DFT results

[GGA-PBEsol] F6 Ge1 Zn1 [P-31c, No. 163]: elastic stiffness c33 = 113.6 GPa, elastic stiffness c44 = 41.06 GPa, Poisson's ratio (Hill) = 0.189, aggregate compressional wave velocity VP = 4.365 km/s, speed of sound (shear waves, polycrystal) = 2.704 km/s, Debye temperature derived from elastic moduli = 391.3 K
[GGA-PBEsol] La2 N2 Se2 Sn1 [I4/mmm, No. 139]: elastic stiffness c33 = 128.7 GPa, elastic stiffness c44 = 39.97 GPa, Poisson's ratio (Hill) = 0.255, aggregate compressional wave velocity VP = 4.904 km/s, speed of sound (shear waves, polycrystal) = 2.811 km/s, Debye temperature derived from elastic moduli = 345.8 K
[GGA-PBEsol] AgCu2BiSe4 [I-42m]: elastic stiffness c33 = 78.47 GPa, elastic stiffness c44 = 16.94 GPa, Poisson's ratio (Hill) = 0.400, aggregate compressional wave velocity VP = 3.530 km/s, speed of sound (shear waves, polycrystal) = 1.443 km/s, Debye temperature derived from elastic moduli = 168.1 K
[GGA-PBEsol] C2 Lu1 Ni1 [P4/nmm, No. 129], on the lattice of ScNiC2: elastic stiffness c33 = 510.8 GPa, elastic stiffness c44 = 99.03 GPa, Poisson's ratio (Hill) = 0.284, aggregate compressional wave velocity VP = 6.335 km/s, speed of sound (shear waves, polycrystal) = 3.481 km/s, Debye temperature derived from elastic moduli = 536.9 K [experiment: unstrained C2 Lu1 Ni1 (monoclinic CDW superstructure, Cm): Debye temperature = 500 K (single crystal, calorimetric, low temperature specific heat)]
[rev-vdW-DF2] Hf1 S2 Se4 Ti2 [P3m1, No. 156]: elastic stiffness c33 = 41.19 GPa, elastic stiffness c44 = 13.90 GPa, Poisson's ratio (Hill) = 0.213
[HSE] Al1 O1 Zr2 [P6_3/mmc, No. 194], on the lattice of Ti2AlO: elastic stiffness c33 = 499.8 GPa, elastic stiffness c44 = 223.0 GPa, Poisson's ratio (Hill) = 0.316, aggregate compressional wave velocity VP = 8.517 km/s, speed of sound (shear waves, polycrystal) = 4.420 km/s, Debye temperature derived from elastic moduli = 632.2 K
[DFT-LDA] ordered Ba0.5Ca0.5Te [P4/mmm, No. 123]: elastic stiffness c33 = 94.65 GPa, elastic stiffness c44 = 13.46 GPa, Poisson's ratio (Hill) = 0.264, aggregate compressional wave velocity VP = 3.678 km/s, speed of sound (shear waves, polycrystal) = 2.083 km/s, Debye temperature derived from elastic moduli = 208.8 K
[GGA-PBEsol] Hf1 N6 Zr5 [P-62m, No. 189]: elastic stiffness c33 = 471.4 GPa, elastic stiffness c44 = 101.1 GPa, Poisson's ratio (Hill) = 0.347, aggregate compressional wave velocity VP = 6.488 km/s, speed of sound (shear waves, polycrystal) = 3.138 km/s, Debye temperature derived from elastic moduli = 448.2 K
[GGA-PBEsol] Mg1 Pd5 Sn1 [P4/mmm, No. 123]: elastic stiffness c33 = 179.4 GPa, elastic stiffness c44 = 71.25 GPa, Poisson's ratio (Hill) = 0.354, aggregate compressional wave velocity VP = 4.605 km/s, speed of sound (shear waves, polycrystal) = 2.191 km/s, Debye temperature derived from elastic moduli = 287.9 K
[DFT-LDA] Li2ReCl6 [P-31m], on the lattice of Li2ReBr6: elastic stiffness c33 = 1.18 GPa, elastic stiffness c44 = 1.38 GPa, Poisson's ratio (Hill) = 0.084
[HSE06+D3] Fe1 O4 [I-42m, No. 121]: elastic stiffness c33 = 13.03 GPa, elastic stiffness c44 = 4.26 GPa, Poisson's ratio (Hill) = 0.216
[GGA-PBEsol] Ag3 Pd1 Sr4 [R-3m, No. 166]: elastic stiffness c33 = 62.61 GPa, elastic stiffness c44 = 16.48 GPa, Poisson's ratio (Hill) = 0.297, aggregate compressional wave velocity VP = 3.166 km/s, speed of sound (shear waves, polycrystal) = 1.701 km/s, Debye temperature derived from elastic moduli = 187.9 K
[GGA-PBEsol] Nb5 W4 [P-3m1, No. 164]: elastic stiffness c33 = 352.1 GPa, elastic stiffness c44 = 91.68 GPa, Poisson's ratio (Hill) = 0.357, aggregate compressional wave velocity VP = 5.045 km/s, speed of sound (shear waves, polycrystal) = 2.377 km/s, Debye temperature derived from elastic moduli = 312.4 K
[r²SCAN] ordered Mg0.5Cd0.5S [P-4m2, No. 115]: elastic stiffness c33 = 71.71 GPa, elastic stiffness c44 = 28.26 GPa, Poisson's ratio (Hill) = 0.357, aggregate compressional wave velocity VP = 4.950 km/s, speed of sound (shear waves, polycrystal) = 2.333 km/s, Debye temperature derived from elastic moduli = 271.0 K
[r²SCAN] Ir3 Nb1 V2 [P4/mmm, No. 123]: elastic stiffness c33 = 448.3 GPa, elastic stiffness c44 = 148.0 GPa, Poisson's ratio (Hill) = 0.316, aggregate compressional wave velocity VP = 5.497 km/s, speed of sound (shear waves, polycrystal) = 2.853 km/s, Debye temperature derived from elastic moduli = 391.2 K
[GGA-PBEsol] Ta8Ru3Cd [P4/mmm]: elastic stiffness c33 = 241.2 GPa, elastic stiffness c44 = 97.81 GPa, Poisson's ratio (Hill) = 0.413
[GGA-PBEsol] Ga2 Ir2 La1 [I4/mmm, No. 139]: elastic stiffness c33 = 195.2 GPa, elastic stiffness c44 = 56.86 GPa, Poisson's ratio (Hill) = 0.314, aggregate compressional wave velocity VP = 4.197 km/s, speed of sound (shear waves, polycrystal) = 2.186 km/s, Debye temperature derived from elastic moduli = 276.1 K
[r²SCAN] Au3 Nb4 [P6/mmm, No. 191]: elastic stiffness c33 = 335.6 GPa, elastic stiffness c44 = 77.90 GPa, Poisson's ratio (Hill) = 0.339, aggregate compressional wave velocity VP = 4.712 km/s, speed of sound (shear waves, polycrystal) = 2.328 km/s, Debye temperature derived from elastic moduli = 297.8 K
[GGA-PBEsol] Ag1 As2 K5 [R-3m, No. 166]: elastic stiffness c33 = 46.63 GPa, elastic stiffness c44 = 4.10 GPa, Poisson's ratio (Hill) = 0.318, aggregate compressional wave velocity VP = 3.150 km/s, speed of sound (shear waves, polycrystal) = 1.629 km/s, Debye temperature derived from elastic moduli = 171.6 K
[r²SCAN] As1 Bi1 Rb2 Sn2 [P3m1, No. 156], on the lattice of Rb2Sn2SbBi: elastic stiffness c33 = 28.07 GPa, elastic stiffness c44 = 11.56 GPa, Poisson's ratio (Hill) = 0.224, aggregate compressional wave velocity VP = 2.608 km/s, speed of sound (shear waves, polycrystal) = 1.556 km/s, Debye temperature derived from elastic moduli = 149.7 K
[GGA-PBEsol] Al2 B2 Os1 [P4/mbm, No. 127], on the lattice of FeAl2B2: elastic stiffness c33 = 502.7 GPa, elastic stiffness c44 = 118.2 GPa, Poisson's ratio (Hill) = 0.279, aggregate compressional wave velocity VP = 7.846 km/s, speed of sound (shear waves, polycrystal) = 4.347 km/s, Debye temperature derived from elastic moduli = 682.0 K
[GGA-PBEsol] Al1 H6 K1 Ru1 [P312, No. 149]: elastic stiffness c33 = 61.57 GPa, elastic stiffness c44 = 9.36 GPa, Poisson's ratio (Hill) = 0.303, aggregate compressional wave velocity VP = 5.162 km/s, speed of sound (shear waves, polycrystal) = 2.742 km/s, Debye temperature derived from elastic moduli = 407.4 K
[HSE] Cu1 Sb3 Zr2 [P-4m2, No. 115]: elastic stiffness c33 = 174.2 GPa, elastic stiffness c44 = 40.81 GPa, Poisson's ratio (Hill) = 0.278, aggregate compressional wave velocity VP = 4.685 km/s, speed of sound (shear waves, polycrystal) = 2.598 km/s, Debye temperature derived from elastic moduli = 307.7 K
[DFT-LDA] I3 Sb1 [P-31m, No. 162]: elastic stiffness c33 = 19.80 GPa, elastic stiffness c44 = 4.39 GPa, Poisson's ratio (Hill) = 0.280